Computed values

Within r²SCAN+rVV10, Ca2In2N [R-3m] is found to have a volume per atom of 22.9 Å³ per atom.
When CsCuO (Ama2) is measured, the volume is 25.60 Å³/atom (diffraction). CsCuO [No. 62] was studied in r²SCAN+U, where its volume per atom equals 25.3 Å³ per atom.